DFT results

Formula	Symmetry	System	Functional	Volume [Å³/atom]	experiment
monoclinic SO₂	P2₁	pressurized to 3 GPa	HSE06+D3	15.4	SO2 (Aea2) at ambient pressure: volume = 18.45 Å³/atom (143 K, diffraction)